DFT results

According to DFT-PBE, C2GeSi [C2/m, #12] (under 1.5 GPa) has a distance from Ge to its farthest first-shell neighbor of 2.081 Å and a ΔV/V of -1.101 %.
According to PBE+D3(BJ), In3GaTe2Se2 [P3m1, #156] (uniaxial ε_[11-20] = +1.6%, ε⊥ = 0) has a strain-induced change in total energy of 1.412 meV per atom and a uniaxial normal stress (compression negative) of 0.914 GPa.
According to DFT (LDA), CdZn5S3Se3 [Cm, #8] (biaxially strained by +3% in the (100) plane) has a cell length a of 18.97 Å, a b-axis lattice constant of 3.997 Å, a c of 6.958 Å, a volumetric mass density of 4.899 g/cm3, a mean nearest-neighbour distance of 2.377 Å and a shortest Se–neighbor distance in the first coordination shell of 2.403 Å.
At the DFT-PBEsol level, a sheet of SnSe shows a CBM depth below vacuum of 3.52 eV.
At the DFT-PBE level, TaNb2C3 [P-3m1, #164] (biaxially strained by +0.8% in the (0001) plane) shows a density of states N(E) averaged over approximately EF ± 0.2 eV of 0.349 states/eV per atom, a strain-induced change in total energy of 2.350 meV per atom and an average in-plane stress (tensile positive) of 4.638 GPa.
According to DFT-PBEsol, Sc2MgO4 [R3m] (at 5 GPa) (remark: without LO-TO splitting) has a maximum zone-center phonon frequency (no LO-TO splitting) of 681 cm-1.
At the DFT-PBE level, CaCdMg10 [P6/mmm] (remark: doubtful) shows a density of states N(E) averaged over approximately EF ± 0.4 eV of 0.511 states/eV per atom.
At the DFT-PBE level, CoCuZn4Hg4 [Cmm2, #35] (under uniaxial strain of -1.2% in the [100] direction) shows a density of states N(E) averaged over approximately EF ± 0.4 eV of 0.305 states/eV per atom, a strain-induced change in total energy of 0.597 meV per atom and a uniaxial normal stress (compression negative) of -0.771 GPa.
At the DFT-PBEsol level, AgCuGa2Se4 [I-4, #82] (under 6 GPa) shows a volume of 21.4 Å3/atom.
According to PET-OMat-S (machine-learned potential), a free-standing 2D crystal of MoReSe4 (+1.5% in-plane biaxial strain) has a strain-induced change in total energy of 4.225 meV per atom and an average in-plane stress (tensile positive) of 1.452 N/m.
According to DFT-PBEsol, ScIn3O6 [Cm] has a lowest optical phonon frequency at Γ (imaginary shown as negative) of 49.62 cm-1, an orientationally averaged electronic relative permittivity εr,∞ of 4.810 and a mean long-wavelength refractive index of 2.193.
At the DFT-PBE level, Co3Ni3Cd2C2 [P4mm, #99] (biaxially strained by +1.5% in the (110) plane) shows a density of states N(E) averaged over approximately EF ± 0.2 eV of 0.807 states/eV per atom, a spin polarisation near the Fermi level of 12.87 %, a maximum site-projected spin moment of 0.443 μB, a strain-induced change in total energy of 4.610 meV per atom and an average in-plane stress (tensile positive) of 4.296 GPa.
According to PBE+D3(BJ), NbWN2Br2 [Cm, #8] has a ⟨dNN⟩ (Br site, 13-fold coordination) of 3.068 Å.
According to DFT-PBEsol, TiV3O6 [R3] (-0.5% biaxial strain in the (0001) plane) has a volume of 9.6 Å3/atom.
According to GFN1-xTB (tight binding), Al5P4As [Imm2, #44] (under uniaxial strain of -2% in the [100] direction) has a strain-induced change in total energy of 2.743 meV per atom and a uniaxial normal stress (compression negative) of -2.082 GPa.
At the DFT (r2SCAN) level, TiNbCo4 [R-3m] shows a volume of 12.1 Å3/atom.
According to DFT-PBEsol, α-Ca2SiO4 [P-3m1, #164] has a volume of 12.8 Å3/atom. Measurements on Ca2SiO4 (P21/c) find a volume of 12.36 Å³/atom (diffraction).
At the DFT-PBE level, TiTaCN [Cm, #8] (remark: doubtful: it includes the strain energy of another functional's geometry) shows an enthalpy of formation of -1.16 eV/atom.
At the r2SCAN+rVV10 level, galena (PbS) [Fm-3m] shows a volume of 26.1 Å3/atom. In experiments on it, the volume is 25.98 Å³/atom (200 K, diffraction).
At the HSE06@PBE level, SiWO5 [I4mm, #107] shows a calculated smallest direct gap of 3.586 eV.
At the hybrid DFT (HSE06) level, ScNO4 [I41/amd, #141] shows a calculated E_gap of 5.44 eV.
According to PW91, InGaP2 [P3m1, #156] has a calculated E_gap of 0.72 eV. Experiment gives Ga0.5In0.5P (alloy, F-43m) a band gap of 1.9 eV (298 K, direct, disordered, lattice-matched to GaAs, spectroscopic ellipsometry).
At the rSCAN level, Se2MoO9 [Cmmm, #65] (remark: doubtful: it includes the strain energy of another functional's geometry) shows an enthalpy of formation of -0.73 eV/atom.
At the DFT-PBE level, In3Ga2N3As2 [Imm2, #44] shows a density of states N(E) averaged over approximately EF ± 0.2 eV of 0.123 states/eV per atom.